Simulation summary

Li1 Sb1 Se2 in No. 166 was studied in GAM, where its volume per atom equals 25.1 A^3/atom.

Within OFR2, ordered TiTa₀.₅Nb₀.₅C₂ in No. 10 is found to have a volume per atom of 10.6 A^3/atom.

Within MACE-MPA-0 (machine-learned potential), RbLiBr2 in Immm (-0.75% uniaxial strain along [100]) is found to have a volume per atom of 33.2 A^3/atom. Experimentally, unstrained RbLiBr2 (Cmcm) has a volume of 31.56 Å³/atom (diffraction).

Within SCAN+rVV10, TaPtS3Se in P3m1 is found to have a volume per atom of 19.8 A^3/atom.

Within TM, B1 Co2 Sc1 Si1 in No. 107 is found to have a volume per atom of 11.5 A^3/atom.

A15 Nb₃Au ((110) biaxial strain, ε = +1%) was studied in LDA, where its volume per atom equals 17.1 A^3/atom. Experimentally, unstrained Nb3Au (Pm-3n) has a volume of 17.73 Å³/atom (diffraction).

Cl6 Mg1 Rb1 Sb1 in No. 149 was studied in r2SCAN-L, where its volume per atom equals 30.7 A^3/atom.

TiAuZn intermetallic in No. 194 was studied in TM, where its volume per atom equals 15.8 A^3/atom.